DFT results

* orthorhombic BaInSe2Br (C2221, No. 20): HSE06 calculated band gap Eg 2.39 eV
* orthorhombic BaLa2ThSe6 (Pmc21, No. 26): G0W0 with spin-orbit coupling calculated band gap Eg 1.98 eV
* cubic CsSr3GeCl3 (Pm-3m, No. 221): r2SCAN calculated band gap Eg 0.37 eV
* kononovite (NaMg(SO4)F): HSE06 calculated band gap Eg 7.88 eV
* monoclinic BaLa2F8 (C2/m, No. 12): HSE06 calculated band gap Eg 9.13 eV
* monoclinic Ra2VO3F3 (Cm, No. 8): HSE06 calculated band gap Eg 4.91 eV
* orthorhombic MgH2 (Pnma, No. 62): HSE06 calculated band gap Eg 2.78 eV
* 4H-CdI2 (P63mc, No. 186): HSEsol calculated band gap Eg 3.19 eV [expt.: band gap 3.2 eV (an indirect gap, at an unstated temperature, by optical absorption, on a single crystal)]
* cubic Rb4Te (Pm-3m, No. 221): PBE calculated band gap Eg 0.00 eV
* orthorhombic Si2SeS3 (F222, No. 22): r2SCANh calculated band gap Eg 2.73 eV
* tetragonal TlAuTe2 (P4/mbm, No. 127): HSE06 calculated band gap Eg 0.00 eV
* hexagonal Ca4Rh3Ir3Al2 (P-6m2, No. 187): r2SCAN calculated band gap Eg 0.00 eV
* orthorhombic Na2CdO2 (Pccn, No. 56): HSE06 calculated band gap Eg 2.24 eV
* Cs2BaSrBi2 (Pmn21): HSE06 calculated band gap Eg 1.39 eV
* NaRh2Si2 (I4/mmm): PBEsol calculated band gap Eg 0.00 eV
* monoclinic CsRb2TlSe2 (P21/m, No. 11): HSE06 calculated band gap Eg 2.41 eV